Computed values

| Crystal | Space group | Case | Theory | Remark | Computed E_g^dir [eV] | measured |
|---|---|---|---|---|---|---|
| NaCl-type NaI | - | - | GW (G0W0 from PBE) | - | 5.602 | band gap = 5.9 eV (at an uncertain temperature) |
| GaP | R-3m, no. 166 | -1.6% biaxial strain in the (10-10) plane | mBJ | - | 1.815 | unstrained GaP (F-43m): smallest direct gap = 2.9 eV (extrapolated to 0 K, photoconductivity) |
| BiScO3 | P4mm, no. 99 | at 4 GPa | DFT-PBE | - | 2.390 | - |
| InOF | Fddd, no. 70 | +6.75% shear strain between [100] and [010] | DFT-PBE | - | 1.401 | - |
| Mg3ZnO4 | Imm2, no. 44 | -2% uniaxial strain along [100] | HSE06@PBE | - | 4.312 | - |
| SnGe3S2Se2 | Pm, no. 6 | +2.4% biaxial strain in the (001) plane, other dimensions held | rVV10 | - | 1.075 | - |
| hexagonal ZnSe | - | - | PBE+D3(BJ) | - | 1.275 | band gap = 2.83 eV (wurtzite) |
| WSSe | P-3m1, no. 164 | - | PBE+D3(BJ) | - | 1.713 | WSSe (alloy, P63/mmc): optical gap = 1.77 eV (1 layer, micro-photoluminescence peak) |
| Ta2O5 | Cmmm, no. 65 | +1% biaxial strain in the (100) plane | HSE06@PBE | - | 4.532 | unstrained Ta2O5 (Amm2): band gap = 4.0 eV (powder, diffuse reflectance) |
| GaS | - | 2D sheet, +6% uniaxial strain in its plane, at right angles to a shortest lattice vector | DFT-r2SCAN | - | 2.512 | - |
| Hf2ZrTiO8 | Cm, no. 8 | at 2 GPa | rSCAN | - | 3.622 | - |
| Ba2TiSnO6 | P4mm | - | PBE0 | - | 5.437 | - |
| epsilon-FeSi | P213, no. 198 | -2% uniaxial strain along [001] | DFT-PBE | doubtful: the gap is so narrow that the bands may be crossed or inverted | 0.160 | unstrained FeSi (cubic FeSi (B20), P213): smallest direct gap = 0.07 eV (single crystal, 7 K, spectroscopic ellipsometry) |
| Rb4ZrPtBr12 | P-3m1, no. 164 | - | DFT-HSE06 | - | 2.521 | - |
| ScBi2GaO6 | R-3 | -3% biaxial strain in the (0001) plane, other dimensions held | DFT (LDA) | - | 2.228 | - |
| B2NP | P-4m2, no. 115 | - | DFT-HSE06 | - | 1.336 | - |
| rutile SnO2 | P42/mnm | - | HSE06@PBE | - | 3.001 | band gap = 3.54 eV |
| InGaO3 | R3c, no. 161 | +3% biaxial strain in the (11-20) plane, other dimensions held | HSE06@PBE | - | 2.504 | unstrained InGaO3 (β-Ga2O3 type, C2/m): band gap = 3.3 eV (approximate) |
| Mo2SSe3 | - | sheet, +4% uniaxial strain along a shortest lattice vector, other dimensions held | DFT-HSE06 | - | 1.760 | - |
| Co3O4 | Fd-3m, no. 227 | - | DFT-HSE06 | doubtful: the step to a band edge, which was taken from another method's bands, may not hold here | 3.051 | - |
| BaSrZr2O6 | P4/mmm, no. 123 | at 3 GPa | HSE06@PBE | - | 5.211 | - |
| Ga4P3As | Cm, no. 8 | - | DFT-PBE | - | 1.023 | - |
| rock salt GeSe | Fm-3m, no. 225 | - | rVV10 | doubtful: the gap is so narrow that the bands may be crossed or inverted | 0.115 | GeSe (Pnma): smallest direct gap = 1.15 eV (single crystal, room-temperature absorption) |
| Pb2BiNbO6 | Pmm2, no. 25 | - | PBE0@PBE | - | 3.238 | - |